Compound	Symmetry	Case	Method	Atomic volume [A^3/atom]	expt.
monoclinic Cd6S4TeSe	Cm	-	r2SCAN meta-GGA	27.4	-
Hf2TiV3In2C2	Fmmm	-	HSE06 hybrid DFT	15.1	-
cubic ordered Ba0.5Sr0.5NbO3	Fm-3m	P = 7.5 GPa	r2SCAN meta-GGA	13.0	-
rhombohedral LaHfAs2	R-3m	-	DFT (PBEsol)	23.1	-
CaAl2S4	R-3m	-	MACE-MPA-0+D3(BJ) (machine-learned potential)	21.9	-
rhombohedral Ba8NiPt3	R-3m	-	HISS	46.1	-
cubic TaMo3	Fm-3m	-	PBEsol+SOC	15.8	-
tetragonal ordered PdNi2Zn0.5Cd2.5	I4/mmm	P = 1.5 GPa	PET-OMAD-S (machine-learned potential)	14.5	-
Cu2ZnSnS4	I-4	+2.4% biaxial strain in the (001) plane	HISS	20.3	unstrained Cu2ZnSnS4 (I-4): volume 20.02 Å³/atom (293 K, diffraction)
PtPd3	P-6m2	-	PET-OMAD-S (machine-learned potential)	14.7	-
Hf4InGeN2	P-6m2	-	DFT (PBEsol)	15.7	-
Ca3Sn2O7	Cmmm	-	MACE-MPA-0 (machine-learned potential)	14.1	-
orthorhombic HfTaN	Pmn21	-	MACE-MPA-0 (machine-learned potential)	14.4	-
hexagonal Ta2VN3	P-62c	-	r2SCAN meta-GGA	10.7	-
cubic PtIn2	Fm-3m	biaxial ε_∥ = -1.2%, (111) plane	BLYP	23.9	unstrained PtIn2 (Fm-3m): volume 21.37 Å³/atom (diffraction)
trigonal ordered In0.25Ga0.75P0.5As0.5	P3m1	P = 4 GPa	DFT (PBEsol)	21.6	-
monoclinic ordered Cd0.25Zn0.5Hg0.25Se0.25Te0.75	Cm	biaxial ε_∥ = +2%, (001) plane	DFT (PBEsol)	29.9	-
CaZrV2O8	I-4m2	-	r2SCAN meta-GGA	12.6	-
tetragonal Ca2LaNbO6	I4/m	-	r2SCAN+rVV10	14.4	-
tetragonal BaPtGa3	I4mm	-	AM05	21.3	-
hexagonal TiNiSb	P63mc	-	DFT (PBEsol)	16.1	TiNiSb (F-43m): volume 16.87 Å³/atom (diffraction)
orthorhombic ordered W0.5Mo0.5	Cmmm	-	DFT (PBEsol)	15.5	-
monoclinic SrSnNb2O8	C2/m	-	HSE06 hybrid DFT	16.6	-
wurtzite AlN	P63mc	-	PET-OMat-S (machine-learned potential)	10.6	volume 10.43 Å³/atom (diffraction)